Simulation summary

Crystal & Symmetry & System & experimental value & Method & Computed energy gap [eV] \\
\hline
CdHgZn4O6 & P3m1 & - & - & HSE06 hybrid DFT & 0.55 \\
CaTiIrAl & #93 & - & - & HSE06 hybrid DFT & 0.44 \\
Be$_{4}$ZnTe$_{5}$ & #119 & - & - & HSE06 hybrid DFT & 2.61 \\
rock-salt indium monotelluride & - & -1.2% uniaxial strain parallel to [111] & unstrained InTe (tetragonal TlSe-type, I4/mcm): band gap 0.4 eV (77 K, scanning tunnelling spectroscopy) & DFT (PBEsol) & 0.00 \\